{"compound": "Cr3Si", "space_group": "Pm-3n", "system": "Ag substituting for Si, 1 in 8", "method": "OFR2", "substitutional energy [eV]": 3.82}
{"compound": "MgSnN2", "space_group": "Pna21", "system": "Nb substituting for Sn, 1 in 8", "method": "AM05+U", "calculated widest DOS gap near the Fermi level EF [eV]": 1.496, "calculated electronic gap between occupied and empty levels [eV]": 0.000, "measured": "undoped MgSnN2 (alloy, Fm-3m): band gap 2.3 eV"}
{"compound": "Pt4GeSi", "space_group": "P4/mmm", "method": "HSE", "D(E) averaged from about 0.4 eV below to about 0.4 eV above EF [states/eV per atom]": 0.214}
{"compound": "In5AlN3As3", "space_group": "Cm", "system": "As-site Se (Se_As) (site 2 of 3), 1/9 substitution", "method": "HSE", "D(E) averaged from about 0.4 eV below to about 0.4 eV above EF [states/eV per atom]": 0.075}
{"compound": "Cd4Hg3S6Se", "space_group": "R3m", "method": "r²SCAN", "unit cell dimension a [Å]": 4.198, "length of lattice vector c [Å]": 71.93}
{"compound": "ZrMnGe (zirconium manganese germanide)", "space_group": "Pnma", "system": "(010) surface plane, thickness t = 5.6 Å", "method": "r²SCAN", "WF [eV]": 4.13}
{"compound": "ZrCuGeAs", "space_group": "P4/nmm", "method": "HSE", "D(E) averaged from about 0.4 eV below to about 0.4 eV above EF [states/eV per atom]": 0.119}
{"compound": "ordered NbMo0.5W0.5Se4", "space_group": "Pm", "method": "BEEF-vdW", "calculated electronic band gap [eV]": 0.00}